DFT results

tetragonal In2Hg5Te8 [No. 119] | DFT-PBEsol | lattice constant a: 9.051 Å | lattice constant c: 12.64 Å
orthorhombic SnSiO4 [No. 65], B incorporated on the Si sublattice (B_Si), 1 of 4 replaced | DFT-PBEsol | lattice constant a: 6.219 Å | lattice constant b: 6.444 Å | lattice constant c: 3.070 Å | mean distance from the doped site to its 6 nearest neighbours: 1.933 Å | change in volume per atom: 3.041 %
rhombohedral Ge2BiSbTe5 [No. 160] | r²SCAN+rVV10 | lattice constant a: 4.233 Å | lattice constant c: 54.07 Å
SrZn13 [Fm-3c], Au substituting for Zn (12-fold site), 1 in 26 | DFT-PBEsol | lattice constant a: 12.11 Å | mean distance from the doped site to its 12 nearest neighbours: 2.666 Å | change in volume per atom: 1.698 %
Fe5Co2PtNi2 [P4mm], Au substituting for Fe (next to 4 Co, 4 Fe and 4 Ni), 20% Au | DFT-PBEsol | lattice constant a: 2.686 Å | mean distance from the doped site to its 12 nearest neighbours: 2.701 Å | change in volume per atom: 5.102 %
orthorhombic NiCo2Ti3Si3 [No. 38] | DFT-PBE | lattice constant a: 3.703 Å | lattice constant b: 10.44 Å | lattice constant c: 6.076 Å
rhombohedral Sn2Si5 [No. 160] | DFT-r2SCAN | lattice constant a: 4.077 Å | lattice constant c: 70.20 Å
monoclinic MgGeO3 (magnesium metagermanate) [No. 8], Ga incorporated on the Ge sublattice (Ga_Ge) (6-fold site), 1 of 6 replaced | DFT-PBEsol | lattice constant a: 12.64 Å | lattice constant b: 2.988 Å | lattice constant c: 5.954 Å | mean distance from the doped site to its 6 nearest neighbours: 2.037 Å | change in volume per atom: 1.035 %
C15 Al2Sc [No. 227] | DFT-r2SCAN | lattice constant a: 7.557 Å [experimental value: a = 7.58 Å (powder XRD)]
rhombohedral ScInO3 [No. 161], Pb incorporated on the In sublattice (Pb_In), 1 of 8 replaced | DFT-PBE | lattice constant a: 5.490 Å | lattice constant c: 14.64 Å | mean distance from the doped site to its 6 nearest neighbours: 2.374 Å | change in volume per atom: 1.354 %
tetragonal Al4CuTi [No. 119] | DFT-PBE | lattice constant a: 3.913 Å | lattice constant c: 23.68 Å
vanadium aluminium carbide MAX phase | DFT-PBEsol | lattice constant a: 2.879 Å | lattice constant c: 13.03 Å | density: 5.003 g/cm³ | mean distance to the nearest neighbour: 2.177 Å | shortest distance between two atoms: 1.997 Å [experimental value: a = 2.91, c = 13.14 Å (powder, XRD), density = 4.87 g/cm³ (theoretical density from lattice parameters)]
monoclinic Sn4S5Se2Te [No. 8], P incorporated on the Se sublattice (P_Se), 1 of 4 replaced | DFT-PBE | lattice constant a: 13.15 Å | lattice constant b: 7.649 Å | lattice constant c: 7.624 Å | mean distance from the doped site to its 3 nearest neighbours: 2.639 Å | change in volume per atom: -1.995 %
Ni (nickel) | DFT-PBE | lattice constant a: 3.518 Å | density: 8.953 g/cm³ | mean distance to the nearest neighbour: 2.488 Å | mean distance from Ni to its 12 nearest neighbours: 2.488 Å [experimental value: a = 3.52 Å, density = 8.9 g/cm³ (fibre)]
cubic perovskite caesium calcium fluoride [No. 221] | DFT-PBE | lattice constant a: 4.584 Å | density: 3.965 g/cm³ | mean distance to the nearest neighbour: 2.482 Å | mean distance from Ca to its 6 nearest neighbours: 2.292 Å [experimental value: a = 4.526 Å]
ilmenite-type ZnGeO3 [R-3], Ga substituting for Zn, 1 in 8 | DFT-PBE | lattice constant a: 5.072 Å | lattice constant c: 14.09 Å | mean distance from the doped site to its 3 nearest neighbours: 1.979 Å | change in volume per atom: 1.085 %
Cd3S2Se [P3m1] | DFT-PBE | lattice constant a: 4.259 Å | lattice constant c: 10.45 Å
infinite-layer CuCaO2 | DFT-PBEsol | lattice constant a: 3.824 Å | lattice constant c: 3.154 Å [experimental value: a = 3.853, c = 3.177 Å (powder)]
rhombohedral AlGaAsSb [No. 160], +0.8% biaxial strain in the (0001) plane, indexed on the ordered cell | DFT-PBE | lattice constant a: 4.255 Å | lattice constant c: 20.68 Å
monoclinic BiSbSeTe2 [No. 6] | PBE+D3(BJ) | lattice constant a: 7.338 Å | lattice constant b: 4.235 Å | lattice constant c: 10.17 Å | density: 7.200 g/cm³ | mean distance to the nearest neighbour: 2.961 Å | β of the conventional cell: 104.0 °
cubic GeFe2O4 [No. 227] | DFT-PBEsol | lattice constant a: 8.342 Å [experimental value: a = 8.409 Å (spinel, natural brunogeierite)]
rhombohedral NiO (nickel monoxide) [No. 166], Au incorporated on the Ni sublattice (Au_Ni), 1 of 14 replaced | DFT-PBEsol | lattice constant a: 2.961 Å | lattice constant c: 7.131 Å | mean distance from the doped site to its 6 nearest neighbours: 2.339 Å | change in volume per atom: 3.214 %
monoclinic Sb4Se3Te3 [No. 12], Cl incorporated on the Se sublattice (Cl_Se) (6-fold site), 8.33% Cl doping | r²SCAN+rVV10 | lattice constant a: 20.18 Å | lattice constant b: 4.170 Å | lattice constant c: 7.269 Å | mean distance from the doped site to its 6 nearest neighbours: 3.151 Å | change in volume per atom: 1.177 %
Ag [Fm-3m] | DFT (LDA) | lattice constant a: 4.001 Å | density: 11.19 g/cm³ | mean distance to the nearest neighbour: 2.829 Å | shortest distance between two atoms: 2.829 Å [experimental value: a = 4.09 Å (fcc, in calcined multiphase oxide composite powder, XRD Rietveld refinement), density = 10.5 g/cm³ (cubic close-packed)]